Computed values

formula & space group & system & theory & remark & result & experimental value \\
\hline
GaAl3O6 & R3 & +6.75% shear strain between [1-100] and [11-20] & r²SCAN & doubtful: it includes the strain energy of another functional's geometry & E_strain 17.69 meV atom⁻¹ & - \\
Ta2NbSi6 & C222 & - & r²SCAN & - & density of states N(E) averaged over approximately EF ± 0.2 eV 0.321 states/eV per atom & - \\
SbNbO4 & Pna21 & -0.5% biaxial strain in the (001) plane & MACE-MPA-0 (machine-learned potential) & - & E_strain 0.295 meV atom⁻¹; avg. in-plane stress (+ = tension) -0.654 GPa & - \\
Mo4S3Se3Te2 & P3m1 & - & GGA-PBE & - & computed electronic band gap 0.2 eV & - \\
NiSe & P4/nmm & - & optB88-vdW & - & computed electronic band gap 0.0 eV & - \\
Ga3SbS4 & I4/mmm & -3% biaxial strain in the (001) plane & MACE-MPA-0 (machine-learned potential) & - & E_strain 17.64 meV atom⁻¹; avg. in-plane stress (+ = tension) -4.717 GPa & - \\
Cu2In5 & I4/mmm & at 8 GPa & PBE+D3(BJ) & - & density of states N(E) averaged over approximately EF ± 0.2 eV 0.406 states/eV per atom & - \\
Pb2ZrSnO6 & Pmm2 & +1.2% (010) biaxial strain & PET-OMAD-S (machine-learned potential) & - & atomic volume 14 A^3/atom & - \\
ZrCd2 & I4/mmm & -1.5% (001) biaxial strain & GGA-PBE & without LO-TO splitting & top zone-centre optical mode 151 cm^-1 & - \\
HgSn2ZnO4 & P4/nmm & - & rVV10 & - & density of states N(E) averaged over approximately EF ± 0.4 eV 0.201 states/eV per atom & - \\
Ba2ZrSnO6 & P4/mmm & under biaxial strain of +3% in the (100) plane, other dimensions fixed & HSE06@PBE & - & computed electronic band gap 3.2 eV & unstrained BaZr0.5Sn0.5O3 (alloy, Pm-3m): band gap = 4.2 eV (UV-vis diffuse reflectance at room temperature) \\
Fe2O3 & R-3c & -1% (0001) biaxial strain & r²SCAN & - & density of states N(E) averaged over approximately EF ± 0.2 eV 0.267 states/eV per atom; spin polarization near EF -100 %; maximum site-projected spin moment 0.962 Bohr magnetons & unstrained Fe2O3 (α, corundum, R-3c): ordered moment = 5 μB (for Fe) \\
Tl3Br2I & P-6m2 & under uniaxial strain of +0.5% in the [0001] direction & GGA-PBEsol & without LO-TO splitting & top zone-centre optical mode 109 cm^-1 & - \\
ZrGeO4 & R-3m & +2.4% [1-100]/[0001] shear strain & HSE06@PBE & - & computed electronic band gap 6.3 eV & - \\
InAl7N8 & P3m1 & +2% (10-10) biaxial strain & GGA-PBEsol & - & atomic volume 11 A^3/atom & - \\
Pb2YNbO6 & Fm-3m & - & GGA-PBEsol & - & volumetric mass density 7.955 g/cm3; avg. NN distance rNN 2.190 Å; lattice parameter along the a axis 8.330 Å; average distance from the Y site to its 6 nearest neighbors 2.191 Å & - \\
α-quartz SiO2 & P3221 & -1% biaxial strain in the (0001) plane & r²SCAN & doubtful & reciprocal of the direction-averaged inverse hole effective mass 3.309 m_0 & - \\
B2 MgAg & Pm-3m & under biaxial strain of +3% in the (001) plane, other dimensions fixed & TPSS & - & computed electronic band gap 0.0 eV & unstrained MgAg (Pm-3m): band gap = 0 eV (metallic, no gap) \\
Hf3Sn3N8 & P-6 & - & HSE & - & computed electronic band gap 2.3 eV & - \\
CoNi3Ge2Si2 & Pm & - & r²SCAN & doubtful: it includes the strain energy of another functional's geometry & E_form -0.3 eV per atom & - \\
Zn2SSe & P3m1 & +2.25% (0001) biaxial strain & GGA-PBEsol & - & reciprocal of the direction-averaged inverse hole effective mass 0.319 m_0; E_strain 8.224 meV atom⁻¹; avg. in-plane stress (+ = tension) 2.996 GPa & - \\
ZrMoN2 & P-6m2 & +2% (10-10) biaxial strain & r²SCAN & - & density of states N(E) averaged over approximately EF ± 0.2 eV 0.290 states/eV per atom; avg. in-plane stress (+ = tension) 9.602 GPa & - \\
ZrTi4N5 & I4/m & +1% (001) biaxial strain & MACE-MPA-0 (machine-learned potential) & - & E_strain 3.300 meV atom⁻¹; avg. in-plane stress (+ = tension) 5.055 GPa & - \\
CrFeCo2N4 & Cm & - & GGA-PBEsol & - & atomic volume 9 A^3/atom & - \\
Sr3ZrTi2O9 & P4/mmm & - & CHGNet 0.3.0 (machine-learned potential) & - & atomic volume 13 A^3/atom & - \\
VGe3 & Pm-3n & under uniaxial strain of +0.75% in the [111] direction & GGA-PBE & - & density of states N(E) averaged over approximately EF ± 0.2 eV 0.538 states/eV per atom; maximum site-projected spin moment 1.396 Bohr magnetons & - \\
Pt3Hg & Pm-3m & - & LDA & without LO-TO splitting & top zone-centre optical mode 186 cm^-1 & - \\
In2GaAlS6 & R3 & - & revTPSS & - & computed electronic band gap 0.9 eV & - \\
LiSrZrNbO6 & F-43m & - & LAK & - & E_form -3.2 eV per atom & - \\
IrSb3 & Im-3 & -2.4% uniaxial strain along [111], other dimensions held & GGA-PBEsol & - & lowest q = 0 optical phonon frequency ν_opt (minus sign if imaginary) 79.69 cm^-1 & - \\
RuTiCN & P3m1 & - & SevenNet-l3i5 (machine-learned potential) & - & atomic volume 10 A^3/atom & - \\
Ga2AlAs3 & Cm & ε = -1.5% along [100], all other strain components zero & PW91 & - & reciprocal of the direction-averaged inverse hole effective mass 0.106 m_0 & - \\